Calculated properties

At the DFT (PBE) level, tetragonal FeNb4Si (space group P4/mcc, no. 124) shows a DOS near EF (about ±0.4 eV) of 1.047 states/eV per atom.
According to rev-vdW-DF2, rhombohedral phosphorus triiodide (space group R-3, no. 148) (at 8 GPa) has a theoretical band gap of 1.2 eV.
At the revPBE level, WN (space group P63/mmc) shows a DOS near EF (about ±0.2 eV) of 0.396 states/eV per atom and an average vF of 8.026 10⁵ m/s.
At the PET-OMat-S (machine-learned potential) level, rhombohedral ordered AlP0.6As0.4 (space group R3m, no. 160) (remark: without LO-TO splitting) shows an ω_max(Γ) of 455 cm^-1.
According to PET-OMat-S (machine-learned potential), hexagonal scandium nitride (space group P6_3mc, no. 186) (on the lattice of InN) (remark: without LO-TO splitting) has an ω_max(Γ) of 507 cm^-1. Experiment gives ScN (Fm-3m) a highest zone-centre phonon of 340.7 cm⁻¹ (film, spectroscopic ellipsometry).
According to rev-vdW-DF2, WMo3Se2Te6 (space group P3m1) has an a-axis length of 3.476 angstrom, a cell parameter along the c axis of 27.60 angstrom, a density ρ of 8.021 g/cm3, an average nearest-neighbor distance of 2.673 angstrom, a shortest bond length from Mo to its first coordination sphere of 2.569 angstrom and a longest Mo–neighbour distance in the first coordination sphere of 2.731 angstrom.
According to rev-vdW-DF2, NiC3P4 (space group I-42m) (at 4 GPa) has a volume per atom of 11 Å³/atom.
At the DFT (PBEsol) level, trigonal K3NaO6Te2 (space group P-3, no. 147) (-1.2% biaxial strain in the (0001) plane) shows a relative change in the (0001) interplanar spacing of 0.325 %.